Calculated properties

crystal  symmetry  system  functional  remark  average volume per atom [Å³ per atom]  experiment
cubic perovskite KMgF3  Pm-3m  -  LDA  -  12.2  volume = 12.70 Å³/atom (diffraction)
tetragonal Ta3VS10  P4mm, #99  4 GPa  PBE  -  30.7  -
rhombohedral Co6Cu  R-3m, #166  biaxial ε∥ = +1%, (0001) plane  CHGNet 0.3.0 (machine-learned potential)  -  11.1  -
RbSbF6  R-3  -  PBEsol  -  16.9  -
tetragonal ordered AlP0.5Sb0.5  P4/mmm, #123  1.5 GPa  optB88-vdW  -  20.8  -
AuScSe2  P3m1  -  SevenNet-0 (machine-learned potential)  doubtful: it relaxed to a cell whose proportions differ from the given one's by over 8%  28.0  -
monoclinic Zn2As2O7  C2/m, #12  +2% axial strain in the [010] direction  PBE  -  12.5  unstrained Zn2As2O7 (C2/c): volume = 12.13 Å³/atom (240 K, diffraction)
orthorhombic ordered W0.5Mo0.5  Cmmm, #65  biaxial ε∥ = +3%, (010) plane  CHGNet 0.3.0 (machine-learned potential)  -  16.4  -
monoclinic TaIrO4  P21/c, #14  20 GPa  r2SCAN+D3(BJ)-ATM  -  9.6  -
monoclinic CoAg  P2/m, #10  -  PBEsol  -  13.7  -
Cd4HgS5  Imm2  +1% biaxial strain in the (001) plane  Stillinger-Weber (force field)  -  25.2  -
wurtzite CdSe  P63mc  +1.5% uniaxial strain along [0001]  bond-order (force field)  -  27.8  unstrained CdSe (P63mc): volume = 28.05 Å³/atom (diffraction)
tetragonal In2CuSn  P4/mmm, #123  -  PET-OMat-S (machine-learned potential)  -  22.7  -
rhombohedral Pb5C4Ge  R3m, #160  1 GPa  PBEsol  -  20.5  -
PdCd3  Pm-3m  +3% uniaxial strain along [001]  vdW-DF2  -  21.2  -
GeSi2N4  P21/m  +2% uniaxial strain along [010]  GFN1-xTB (tight binding)  -  12.0  -
tetragonal La2ScAlO6  P4/mmm, #123  1.5 GPa  PBE  -  12.3  -
orthorhombic ordered In0.75Ga0.25P0.25As0.75  Pmm2, #25  -  WC  -  26.5  -
rhombohedral KTaO3  R-3, #148  -  PBEsol  -  15.1  KTaO3 (Pm-3m): volume = 12.69 Å³/atom (298 K, diffraction)
trigonal Mg6S5Se  P3m1, #156  -  PBEsol  -  23.1  -
hexagonal W5Ge3  P63/mcm, #193  biaxial ε∥ = +0.75%, (0001) plane  PET-MAD-S 1.6 (machine-learned potential)  -  15.4  -
orthorhombic ordered W0.5Mo0.5O3  Cmmm, #65  -  r2SCAN  -  15.0  -
cubic Cs3Sb  -  +1.2% axial strain in the [110] direction  PBEsol  -  46.4  -
monoclinic ZnMnTe2  Cm, #8  -  PET-OMat-S+D3(BJ) (machine-learned potential)  -  29.4  -
YInAlN3  P3m1  -3% biaxial strain in the (0001) plane  MACE-MPA-0 (machine-learned potential)  -  11.6  -
trigonal TiSnO  P3m1, #156  -  PBEsol  -  18.8  -
monoclinic Al2HgSn  Cm, #8  -  MACE-MPA-0 (machine-learned potential)  doubtful  22.0  -
rhombohedral Ti2CSi  R-3m, #166  -  RPBE  -  13.4  -
orthorhombic Li5PS4Cl2  Amm2, #38  biaxial ε∥ = +0.5%, (001) plane  PBEsol  -  18.2  -
Cs2SnI6 double perovskite  -  -  PBE  -  48.5  volume = 43.67 Å³/atom (293 K, diffraction)
Mn6FeO8  C2/m  -  PBE+U  -  14.6  -
γ′-Ni4N  -  -  vdW-DF-C09  -  10.0  -